First-principles data

1. orthorhombic K2SbNbO6 (space group Pmm2), -2% (100) biaxial strain: r2SCAN effective mass of electrons 0.27 m_e
2. KSbO3 (space group R-3): r2SCAN calculated smallest direct gap 3.741 eV
3. rhombohedral WZr2HfF12 (space group R-3m): PET-OMat-S (machine-learned potential) (remark: doubtful: it relaxed to a cell whose proportions differ from the given one's by over 8%) bulk modulus B0 75 GPa
4. trigonal Ti2HfN3 (space group P-3m1): r2SCAN DOS near EF (about ±0.2 eV) 0.338 states/eV per atom
5. TiTaNb2Co4 (space group Amm2), -0.8% uniaxial strain along [001]: PBE calculated electronic band gap 0.00 eV
6. fcc aluminum, face-centered cubic starting structure: EAM (force field) bulk modulus B0 78 GPa [experiment: bulk modulus = 70 GPa (typical value)]
7. cubic Rh2CuO4 (space group Fd-3m), -0.5% (001) biaxial strain: PBEsol atomic volume 11.0 Å³ per atom [experiment: unstrained Rh2CuO4 (I41/amd): volume = 10.76 Å³/atom (295 K, diffraction)]
8. tetragonal NiBa2Cl4I2 (space group I4/mmm): SCAN maximum site-projected spin moment 1.540 μB
9. tetragonal ZrOSe (space group P-4m2), in the ZrOS lattice: PBE (remark: doubtful: it relaxed to a cell whose proportions differ from the given one's by over 8%) mh* (harmonic average over directions) 0.510 m_e
10. Pb2TiSnO6 (space group I4mm), at 1.5 GPa: PBE change in cell volume -2.954 %
11. bcc Fe (space group Im-3m): PBEsol atomic volume 11.0 Å³ per atom [experiment: volume = 11.64 Å³/atom (10 K, diffraction)]
12. tetragonal Ir2MoTa (space group P4/mmm): MACE-MPA-0 (machine-learned potential) (remark: without LO-TO splitting) highest optical phonon frequency at Γ 197 cm-1
13. Pb2HfZrO6 (space group Fm-3m): LDA (remark: doubtful: it includes the strain energy of another functional's geometry) enthalpy of formation -2.85 eV/atom
14. TiNbGe2 (space group Amm2), +1.5% biaxial strain in the (100) plane: PBEsol DOS at the Fermi level 0.563 states/eV per atom, Fermi velocity averaged over the Fermi surface 4.841 10⁵ m/s, strain energy 4.767 meV atom⁻¹, average of the two in-plane principal stresses (tension taken as positive) 2.886 GPa
15. CdZnO2 (space group P-4m2), +2.4% biaxial strain in the (001) plane, other dimensions held: PBEsol average nearest-neighbour interatomic distance 2.070 Å, shortest center-to-vertex distance in the O coordination polyhedron 2.020 Å, longest O–neighbour distance in the first coordination sphere 2.220 Å
16. zincblende cadmium telluride: PBE+D3(BJ) atomic volume 34.9 Å³ per atom [experiment: volume = 34.01 Å³/atom (diffraction)]
17. monoclinic TaSi3C4 (space group Cm), +0.5% (100) biaxial strain: PET-OMat-S (machine-learned potential) atomic volume 11.0 Å³ per atom
18. monoclinic ordered Sc0.75In0.25N (space group C2/c): PBE (remark: doubtful: it includes the strain energy of another functional's geometry) E − E(Pmmm ordering) -8.269 meV atom⁻¹
19. orthorhombic ordered Sn0.5Si0.5O2 (space group Pmn21), +1% (001) biaxial strain: PET-OMat-S (machine-learned potential) strain energy 2.202 meV atom⁻¹, average of the two in-plane principal stresses (tension taken as positive) 3.420 GPa
20. rhombohedral manganese selenide (space group R-3m), +2% (0001) biaxial strain: PBE a 3.897 Å, c lattice constant 9.142 Å, crystallographic density Dx 5.549 g/cm3, average nearest-neighbour interatomic distance 2.717 Å, shortest center-to-vertex distance in the Mn coordination polyhedron 2.717 Å, longest Mn–neighbour distance in the first coordination sphere 2.717 Å [experiment: unstrained MnSe (Fm-3m): density = 5.55 g/cm³ (288 K)]
21. HfSi (space group Cmmm), started as Amm2: LDA (remark: doubtful: it includes the strain energy of another functional's geometry) enthalpy of formation -0.51 eV/atom [experiment: HfSi (Pnma): formation enthalpy = -34 kcal/mol (298 K, listed as formation energy)]
22. trigonal VTiHfN3 (space group P3m1): SevenNet-l3i5 (machine-learned potential) atomic volume 9.9 Å³ per atom
23. trigonal Al4ScBN6 (space group P3m1): PBE mh* (harmonic average over directions) 1.110 m_e
24. monoclinic ordered CdSe0.375Te0.625 (space group Pm), uniaxial strain ∥ [010]: -1.2%: HSE03 calculated smallest direct gap 0.903 eV
25. tetragonal copper gallium diselenide (space group P4/mmm), uniaxial strain ∥ [001]: +1.5%: LDA calculated electronic band gap 0.00 eV [experiment: unstrained CuGaSe2 (chalcopyrite, I-42d): band gap = 1.72 eV]
26. hexagonal zirconium disulfide (space group P63mc): PBE effective mass of electrons 0.66 m_e
27. W2Se3Te, sheet, +2% biaxial strain in its plane: PBE (remark: doubtful) ionization energy 5.26 eV
28. trigonal ReWS3Te (space group P3m1): PBE DOS near EF (about ±0.2 eV) 0.346 states/eV per atom
29. rhombohedral AlBiO3 (space group R3m): PBEsol calculated electronic band gap 2.45 eV
30. GdCuInO4 (space group I4mm), at 4 GPa: MACE-MPA-0 (machine-learned potential) atomic volume 12.2 Å³ per atom
31. Ga5Al2NAs6 (space group Cm): PBEsol atomic volume 20.9 Å³ per atom
32. trigonal barium iodide (space group P-3m1): PBE+D3(BJ) static dielectric constant 6.2